First-principles data

niobium arsenide [I41md, no. 109], using the NbP cell parameters; PBEsol (remark: without LO-TO splitting); top zone-centre optical mode: 314 cm-1; vs expt.: NbAs (I41md): highest zone-centre phonon 268 cm⁻¹ (at room temperature, by Raman spectroscopy, on a single crystal)
NbMo3S6Se2 [Pm, no. 6]; GFN1-xTB (tight binding) (remark: doubtful: it relaxed to a cell whose proportions differ from the given one's by over 8%; without LO-TO splitting); top zone-centre optical mode: 388 cm-1
rocksalt barium sulfide; r²SCAN (remark: without LO-TO splitting); top zone-centre optical mode: 147 cm-1; vs expt.: highest zone-centre phonon 150 cm⁻¹ (infrared reflection TO mode)
tetragonal perovskite barium titanate; PBE (remark: without LO-TO splitting); top zone-centre optical mode: 573 cm-1; vs expt.: highest zone-centre phonon 520 cm⁻¹ (tetragonal perovskite, powder, 300 K, Raman spectroscopy)
zirconium monosilicide [Cmmm, no. 65]; PBE (remark: without LO-TO splitting); top zone-centre optical mode: 318 cm-1
Ti4In2CO [P-3m1, no. 164]; MACE-MPA-0 (machine-learned potential) (remark: without LO-TO splitting); top zone-centre optical mode: 520 cm-1
Al3P2As [I-4m2, no. 119]; PBE+D3(BJ) (remark: without LO-TO splitting); top zone-centre optical mode: 445 cm-1
LiOH [R3m], -4.5% uniaxial strain along [0001]; r²SCAN (remark: without LO-TO splitting); top zone-centre optical mode: 3728 cm-1; vs expt.: unstrained LiOH (P4/nmm): highest zone-centre phonon 3678 cm⁻¹ (powder, infrared absorption)
YSc4InN6 [Cm, no. 8]; PBEsol (remark: without LO-TO splitting); top zone-centre optical mode: 639 cm-1
zinc-blende GaSb [F-43m], +4.5% biaxial strain in the (001) plane; PW91 (remark: without LO-TO splitting); top zone-centre optical mode: 199 cm-1; vs expt.: unstrained GaSb (zinc blende, F-43m): highest zone-centre phonon 225.6 cm⁻¹ (Raman scattering)
HfTiZr2O8 [I-42m, no. 121], under biaxial strain of +0.75% in the (110) plane; PBE (remark: without LO-TO splitting); top zone-centre optical mode: 725 cm-1
ScBN2 [R-3m, no. 166]; SevenNet-0 (machine-learned potential) (remark: without LO-TO splitting); top zone-centre optical mode: 845 cm-1
ScInGa2O6 [P-3m1, no. 164]; PBE (remark: without LO-TO splitting); top zone-centre optical mode: 642 cm-1
BaSrTi2O6 [P4mm], -1.2% uniaxial strain along [100]; PBE (remark: without LO-TO splitting); top zone-centre optical mode: 773 cm-1
ScInN2 [R-3m, no. 166]; PET-MAD-S 1.6+D3(BJ) (machine-learned potential) (remark: without LO-TO splitting); top zone-centre optical mode: 616 cm-1
beta-cristobalite silica [Fd-3m, no. 227], -2.4% strain applied along the [111] axis; PET-OMAD-S+D3(BJ) (machine-learned potential) (remark: without LO-TO splitting); top zone-centre optical mode: 1221 cm-1; vs expt.: unstrained SiO2 (P42/mnm): highest zone-centre phonon 966.2 cm⁻¹ (Raman)